DFT results

Task: estimate the r2SCAN+U result for Fe<sub>22</sub>Ni<sub>7</sub>O<sub>40</sub> in P2.
Answer: total magnetic moment per atom 0.0 μB/atom

Q: What does r2SCAN+U+rVV10 give for V<sub>2</sub>SnO<sub>5</sub> in C2/c?
A: The maximum local magnetic moment is 1.48 μB, the magnetisation μ<sub>0M</sub> is 0.52 T and the energetic preference for ferromagnetism over the lowest-lying alternative ordering is 1 meV per magnetic atom.

Q: What does r2SCAN+rVV10 give for VRhS<sub>4</sub> in Pnma?
A: The maximum local magnetic moment is 1.66 μB, the magnetisation μ<sub>0M</sub> is 0.23 T and the energetic preference for ferromagnetism over the lowest-lying alternative ordering is 6 meV per magnetic atom.

Task: estimate the r²SCAN result for Ti<sub>2</sub>SiO<sub>6</sub> in P-31m.
Answer: formation enthalpy -3.0 eV/atom

Task: estimate the r²SCAN result for a (01-18)-oriented surface of HfN in R-3m.
Answer: work function 2.8 eV
Measurements on HfN (Fm-3m) find a work function of 3.7 eV.

Task: estimate the r²SCAN result for GaMgAsPo in R3m.
Answer: formation enthalpy -0.4 eV/atom

Q: What does r²SCAN give for a (0001)-oriented surface of W<sub>2</sub>AlLiN<sub>4</sub> in P-3m1 (remark: may be polar)?
A: The surface formation energy is 2.2 J m-2.

Task: estimate the r2SCAN+rVV10 result for Bi<sub>2</sub>Ga<sub>2</sub>CdSe in P6<sub>3</sub>mc.
Answer: total magnetic moment per atom 0.0 μB/atom

Task: estimate the r²SCAN result for LuMnAl2 in Cmcm.
Answer: maximum local magnetic moment 3.45 μB, magnetisation μ<sub>0M</sub> 0.49 T, absolute DOS spin polarization at E<sub>F</sub> 33 % and energetic preference for ferromagnetism over the lowest-lying alternative ordering 72 meV per magnetic atom

Q: What does G0W0 with the Bethe-Salpeter equation (from r2SCAN) give for ferroelectric Sn<sub>2</sub>P<sub>2</sub>S<sub>6</sub>?
A: The lowest direct exciton energy (G0W0+BSE) is 3.11 eV and the calculated exciton binding energy included in the optical gap is 0.24 eV.

Task: estimate the r2SCAN+rVV10 result for CuSn2O3 in Pm.
Answer: mass per unit volume 7.22 g/cc, ΔE vs. competing phases 62 meV per atom, cohesive energy E<sub>c</sub> 4.67 eV/atom and N(E<sub>F</sub>) 0.09 per eV per atom

Task: estimate the r2SCAN+rVV10 result for WZrO<sub>5</sub> in C2/m.
Answer: cell volume per atom 14 A^3/atom

Task: estimate the r²SCAN result for ZnY<sub>2</sub>GeO<sub>6</sub> in C2.
Answer: total magnetic moment per atom 0.0 μB/atom

Q: What does r2SCAN+DMFT at 600 K with a fixed double counting, paramagnetic give for W2MnB4 in Immm (double counting: fixed, bands: r2scan, kelvin: 600)?
A: The gap in the paramagnetic DMFT spectral function is 0.0 eV, the DMFT long-time local moment along one axis in the paramagnetic state, maximum over sites is 1.28 μB and the largest equal-time local moment along one axis in DMFT is 2.24 μB.

Q: What does r²SCAN give for AlPO<sub>4</sub> in R3m?
A: The total magnetic moment per atom is 0.0 μB/atom.

Q: What does r²SCAN give for perovskite OsNaO<sub>3</sub>?
A: The maximum local magnetic moment is 1.04 μB, the magnetisation μ<sub>0M</sub> is 0.00 T and the energetic preference for ferromagnetism over the lowest-lying alternative ordering is -201 meV per magnetic atom.
In experiments on OsNaO3 (Pnma), the ordered moment is 1 μB (perovskite, for Os).

Q: What does GGA-PBEsol give for Ni<sub>2</sub>CoAc in R-3m?
A: The cell volume per atom is 18 A^3/atom.

Task: estimate the r²SCAN result for Ta<sub>4</sub>B<sub>27</sub> in P-3m1 (NM calculation).
Answer: mass per unit volume 6.41 g/cc, cohesive energy E<sub>c</sub> 6.63 eV/atom and N(E<sub>F</sub>) 0.125 per eV per atom

Task: estimate the r2SCAN+rVV10 result for a (105)-oriented surface of In<sub>2</sub>Ge<sub>2</sub>Te in I4<sub>1</sub>/amd.
Answer: surface formation energy 0.7 J m-2

Q: What does r²SCAN give for BaGa5Si3 in P4mm?
A: The formation enthalpy is -0.1 eV/atom.

Task: estimate the r²SCAN result for FeCo in P63/mmc.
Answer: shear modulus of elasticity 50 GPa and tensile modulus 139 GPa

Task: estimate the r²SCAN result for Ag2MgZrO4 in P2/m.
Answer: cell volume per atom 14 A^3/atom

Task: estimate the a learned potential, on a structure that the potential relaxed and DFT didn't result for Ca<sub>2</sub>C<sub>2</sub>S in R-3m.
Answer: volume of the MLFF-optimized structure without DFT optimization 19.25 A^3/atom, MLIP formation energy (MLIP-relaxed structure, no DFT relaxation) -1.059 eV/atom and energy relative to competing phases from a machine-learning potential, on a geometry optimized with the potential but not with DFT 49 meV per atom

Q: What does r2SCAN+U give for MnFe2O4 in Pc?
A: The formation enthalpy is -1.7 eV/atom.
Experiment gives MnFe2O4 (spinel, Fd-3m) a formation enthalpy of -292.8 kcal/mol (298 K, galvanic cell EMF).

Task: estimate the r2SCAN+U result for Mn<sub>8</sub>Li<sub>3</sub>O<sub>16</sub> in Pm.
Answer: formation enthalpy -2.0 eV/atom

Task: estimate the r²SCAN result for Ni<sub>3</sub>Ge<sub>2</sub> in R-3m.
Answer: mass per unit volume 8.24 g/cc, ΔE vs. competing phases 6 meV per atom, cohesive energy E<sub>c</sub> 4.61 eV/atom and N(E<sub>F</sub>) 0.60 per eV per atom

Q: What does r²SCAN give for AlMoYC in F-43m?
A: The cell volume per atom is 17 A^3/atom.

Q: What does r²SCAN give for K<sub>2</sub>GeH<sub>6</sub> in Fm-3m (remark: the crystal is unstable)?
A: The energy required to liberate one H<sub>2</sub> molecule is -0.78 eV per molecule.

Task: estimate the r2SCAN+U result for ScTiRuO₆ in P312, No. 149.
Answer: formation enthalpy -2.6 eV/atom

Q: What does r2SCAN+rVV10 give for SbI<sub>2</sub>F in P-1?
A: The mass per unit volume is 4.74 g/cc, the ΔE vs. competing phases is 92 meV per atom and the cohesive energy E<sub>c</sub> is 2.64 eV/atom.

Task: estimate the r2SCANh result for Bi<sub>2</sub>PbAg<sub>2</sub>Ba<sub>2</sub>Te<sub>4</sub> in R-3m.
Answer: total magnetic moment per atom 0.0 μB/atom

Task: estimate the r²SCAN result for the (105) surface of Fe5B3 in I4/mcm.
Answer: surface formation energy 2.8 J m-2